Task: estimate the optPBE-vdW result for Pb2TiS3Se3 (space group P3m1).
Answer: V/N 25.5 Å³ per atom

Q: What does MACE-MPA-0 (machine-learned potential) give for Sn3GeSi10 (space group No. 160)?
A: The V/N is 23.6 Å³ per atom.

Q: What does M08-HX give for In3Al3PSb5 (space group No. 156)?
A: The calculated smallest direct gap is 2.419 eV.

Q: What does DFT (r2SCAN) give for Co2Fe3 (space group No. 12) (under biaxial strain of +2.4% in the (001) plane, other dimensions fixed)?
A: The frequency of the lowest Γ-point optical mode (negative values denote imaginary frequencies) is 158.1 cm⁻¹.

Q: What does vdW-DF3-opt1 give for CaMg2PAs (space group No. 156)?
A: The heat of formation is -1.02 eV/atom.

Task: estimate the hybrid DFT (HSE06) result for Mo3Nb (space group No. 63) (in the unit cell of Ta3Nb).
Answer: calculated electronic band gap 0.00 eV

Task: estimate the DFT (r2SCAN) result for Ti2IrB2 (space group No. 127).
Answer: V/N 11.1 Å³ per atom

Task: estimate the hybrid DFT (HSE06) result for AuMnSb (space group P4/nmm) (remark: not the ground state).
Answer: electronic DOS in a window of about ±0.2 eV centered on the Fermi energy 0.192 states/eV per atom, electron spin polarization in an energy window around E_F -1.51 % and maximum local spin moment 4.640 μB
As measured, AuMnSb (F-43m) has an ordered moment of 4.2 μB (for Mn).

Q: What does DFT (PBEsol) give for Ba2LaTaO6 (space group No. 148) (remark: without LO-TO splitting)?
A: The maximum zone-center phonon frequency (no LO-TO splitting) is 773 cm⁻¹.

Q: What does DFT (r2SCAN) give for KInO2 (space group No. 33)?
A: The theoretical density is 4.360 g/cc, the nearest-neighbor distance averaged over all atoms is 2.202 angstrom, the a-axis length is 5.646 angstrom, the cell parameter along the b axis is 8.931 angstrom, the unit cell dimension c is 5.616 angstrom and the average distance from the In site to its 4 nearest neighbors is 2.064 angstrom.

Task: estimate the PBE0-1/3 result for BaPtSe6 (space group No. 2).
Answer: calculated smallest direct gap 2.969 eV

Q: What does DFT (PBEsol) give for Na2BiSbSe4 (space group No. 10)?
A: The Voigt–Reuss–Hill shear modulus is 22.57 GPa, the aggregate Young's modulus Y (VRH) is 56.63 GPa, the Poisson's ratio (Hill) is 0.254, the polycrystalline longitudinal sound velocity is 3.511 km/s and the isotropic aggregate V_S is 2.015 km/s.

Q: What does DFT (r2SCAN) give for W2CoPt (space group No. 25)?
A: The V/N is 14.2 Å³ per atom.

Task: estimate the DFT (PBEsol) result for GaAsO4 (space group No. 82).
Answer: bulk modulus B 24 GPa

Task: estimate the BEEF-vdW result for Sc6Bi4SeS (space group C2/m).
Answer: heat of formation -0.92 eV/atom

Q: What does hybrid DFT (HSE06) give for Fe7Co (space group R-3m)?
A: The V/N is 12.2 Å³ per atom.

Q: What does GFN1-xTB (tight binding) give for BeTe (space group No. 216) (+1.5% shear deformation between [110] and [001]) (remark: without LO-TO splitting)?
A: The maximum zone-center phonon frequency (no LO-TO splitting) is 632 cm⁻¹.
Experimentally, BeTe (F-43m) has a highest zone-centre phonon of 461 cm⁻¹ (film, Raman scattering).

Q: What does DFT (r2SCAN) give for YZrGe (space group No. 129)?
A: The electronic DOS in a window of about ±0.2 eV centered on the Fermi energy is 0.702 states/eV per atom, the Drude plasma energy ħω_p averaged over directions is 2.903 eV, the bare in-plane plasma frequency ω_p,ab is 3.306 eV, the intraband plasma energy for polarisation parallel to the c axis is 1.850 eV, the (ρλ)_avg over directions is 21.00 10⁻¹⁶ Ω m² and the ρ_0λ within the basal plane is 16.66 10⁻¹⁶ Ω m².

Q: What does DFT (PBEsol) give for t-ZrO2?
A: The a-axis length is 3.587 angstrom, the unit cell dimension c is 5.176 angstrom, the theoretical density is 6.145 g/cc and the avg. distance from Zr to its 4 NNs is 2.077 angstrom.
When ZrO2 (P42/nmc) is measured, a = 5.11 Å (tetragonal, face-centred fluorite-type cell) and the density is 6.1 g/cm³ (tetragonal, theoretical density).

Q: What does hybrid DFT (HSE06) give for Ba2AlTaO6 (space group No. 225)?
A: The calculated smallest direct gap is 5.146 eV.

Q: What does Stillinger-Weber (force field) give for Cd6Hg2Se5Te3 (space group No. 156) (remark: without LO-TO splitting)?
A: The maximum zone-center phonon frequency (no LO-TO splitting) is 247 cm⁻¹.

Task: estimate the DFT (PBEsol) result for NiPdAg2O4 (space group No. 10) (under biaxial strain of +2% in the (001) plane, other dimensions fixed) (remark: without LO-TO splitting).
Answer: maximum zone-center phonon frequency (no LO-TO splitting) 601 cm⁻¹

Task: estimate the DFT (PBEsol) result for TaPd2Al (space group No. 123) (under biaxial strain of +2% in the (001) plane).
Answer: V/N 15.1 Å³ per atom

Q: What does hybrid DFT (HSE06) give for AlBiO3 (space group C2/m) (+2% biaxial strain in the (001) plane, other dimensions held)?
A: The calculated electronic band gap is 3.91 eV.